First-principles data

C2H8MgN2O4S2 (P21/c, no. 14) by r²SCAN+D3(BJ) → volume 12 Å³/atom; vs experiment: volume = 12.83 Å³/atom (diffraction)
SrPb3V2O8 (Amm2), on the lattice of Ba3SrV2O8 by GGA-PBEsol → density of states within about 0.4 eV of the Fermi level 0.329 states/eV per atom, spin polarisation near the Fermi level 82.23 %, largest spin moment on one atom 0.891 μB